Calculated properties

According to DFT-PBE, the (001) surface of MgF2 [Pa-3] (7.5 Å film) has an EA of 2.74 eV.

According to DFT-PBEsol, a (10$\bar{1}$0) slab of Nb$_2$CN [No. 166] (film thickness 3.6 Å) has an electron work function of 3.53 eV.

At the DFT-PBEsol level, Si substituting for Al (site 1 of 3) in Ga2Al3As4Sb [R3m] (1 in 12) (remark: doubtful) shows a substitutional energy of 1.56 eV.

According to MACE-MPA-0 (machine-learned potential), tetragonal AuCsI$_3$ perovskite has a volume of 45.7 A^3/atom. Experiment gives AuCsI3 (I4/mmm) a volume of 41.49 Å³/atom (297 K, diffraction).

At the AM05 level, a (100) slab of ordered Hf$_{0.5}$Zr$_{0.5}$O$_2$ [No. 65] (film thickness 6.8 Å) shows an ionization potential (IP) of 7.14 eV.

At the DFT-PBEsol level, Al$_8$C$_4$S$_3$O [No. 160] shows a volume of 14.8 A^3/atom.

At the DFT-PBEsol level, a Zn-on-Fe substitution (next to 8 Co and 4 Fe) in Ni$_3$Co$_2$Fe$_5$ [No. 123] (Zn doping level: 20%) shows a density of electronic states g(E) within roughly 0.4 eV on either side of the Fermi level of 1.033 states/eV per atom, a spin polarization ratio near the Fermi energy of -32.78 %, a total spin magnetic moment of the cell of 14.37 μB and a largest on-site spin moment of 2.589 μB.

At the DFT-HSE06 level, a thin (110)-oriented layer of K$_2$SiF$_6$ (with a thickness of about 12 Å) shows an EA of 1.29 eV.

According to PET-MAD-S 1.6 (machine-learned potential), a (11$\bar{2}$0) slab of IrRu [No. 166] (film thickness 6.7 Å) has a surface energy γ of 3.10 J m⁻².

According to DFT-PBEsol, a neutral F vacancy in CrF3 [R-3c] (32-atom cell) has a calculated highest occupied to lowest unoccupied eigenvalue gap of 0.128 eV.

According to DFT (LDA), a (11$\bar{2}$0) slab of AgCo [No. 187] (film thickness 4.1 Å) has a density of electronic states g(E) within roughly 0.2 eV on either side of the Fermi level of 1.211 states/eV per atom, a spin polarization ratio near the Fermi energy of -68.57 % and a largest on-site spin moment of 1.911 μB.

According to HSEsol, a freestanding sheet of ScSbSe$_2$Te [No. 160] (1L nanosheet) (remark: doubtful) has an ionization potential (IP) of 6.38 eV.

According to optB88-vdW, a Ti-on-Ta substitution in TaK$_3$O$_8$ [No. 121] (1-in-4 replacement) has a total spin magnetic moment of the cell of 1 μB and a largest on-site spin moment of 0.140 μB.

According to LAK, a freestanding sheet of Ge$_2$CO$_2$ [No. 119] (number of layers: 2) has a CBM effective mass of 0.31 m_e.

At the DFT-PBEsol level, a Pb-on-Al substitution (site 2 of 3) in Al$_3$Ga$_3$N$_5$P [No. 156] (1-in-9 replacement) shows a substitutional energy of 4.77 eV.

According to PBE+D3(BJ), a (0001) slab of Sn$_3$Ba [No. 194] (film thickness 8.1 Å) (remark: doubtful) has a density of electronic states g(E) within roughly 0.2 eV on either side of the Fermi level of 0.633 states/eV per atom.

According to DFT-PBEsol, a Pb-on-Mg substitution in MgLi$_2$ [No. 63] (1-in-12 replacement) has a density of electronic states g(E) within roughly 0.4 eV on either side of the Fermi level of 0.451 states/eV per atom.

At the rev-vdW-DF2 level, neutral Nb_i in WNbTe4 [P-6m2] (simulation box of 24 atoms) shows a maximum host-atom displacement of 1.115 Å.

At the DFT-PBE level, the (001) surface of FePdSi2 [P21] (18.7 Å film) (remark: doubtful) shows an electron work function of 4.60 eV.

According to DFT-r2SCAN, a (0001) slab of InMo$_3$Se$_3$ [No. 176] (film thickness 4.5 Å) (remark: doubtful: it includes the strain energy of another functional's geometry) has a surface energy γ of 0.88 J m⁻².

According to DFT (LDA), a (001) slab of Co$_3$Ir$_2$ [No. 71] (film thickness 12.9 Å) has a net magnetic moment μ of 1.03 Bohr magnetons per atom.

According to DFT-PBEsol, CuNi7 [Fm-3m] has a unit-cell parameter a of 6.945 Å.

According to DFT-PBEsol, a neutral Bi-on-Nb antisite in BiNb$_6$Sb [No. 200] (32-site supercell) has a density of electronic states g(E) within roughly 0.4 eV on either side of the Fermi level of 0.621 states/eV per atom.

According to r²SCAN+rVV10, Zr substituting for Ti (site 2 of 2) in Ti2HfCN2 [Imm2] (1 in 10) has a density of electronic states g(E) within roughly 0.4 eV on either side of the Fermi level of 0.330 states/eV per atom.

According to DFT-PBEsol, a (110) slab of CdPb$_4$Te$_5$ [No. 87] (film thickness 21.2 Å) has an EA of 4.13 eV.

At the DFT-PBEsol level, Pb substituting for Al (site 4 of 4) in GaAl2N3 [Cm] (1 in 12) shows a substitutional energy of 6.39 eV.

At the PBE0@PBE level, a freestanding sheet of Sn$_2$NBr [No. 31] (number of layers: 2) shows an ionization potential (IP) of 5.82 eV.

According to DFT-r2SCAN, a neutral native Al interstitial in ordered Ga$_{0.5}$Al$_{0.5}$N [No. 156] (36-site supercell) has a total spin magnetic moment of the cell of 1 μB and a largest on-site spin moment of 0.170 μB.

According to LAK, AlIn$_5$N$_2$Sb$_4$ [No. 6] has a density of electronic states g(E) within roughly 0.4 eV on either side of the Fermi level of 0.133 states/eV per atom.

According to DFT-PBE, a neutral vacancy in fcc Ni (27 atoms per supercell, pure elements as reference) has a defect formation energy of 1.51 eV. When Ni (fcc, Fm-3m) is measured, the vacancy formation energy is 1.6 eV (monovacancy, quenching).

At the DFT-PBEsol level, a (100) slab of NbTaAsP [No. 44] (film thickness 6.7 Å) shows an electron work function of 4.81 eV.

According to HSE06@PBE, a freestanding sheet of GaIn$_3$TeSe$_3$ [No. 8] (1L nanosheet) (remark: doubtful) has an ionization potential (IP) of 6.17 eV.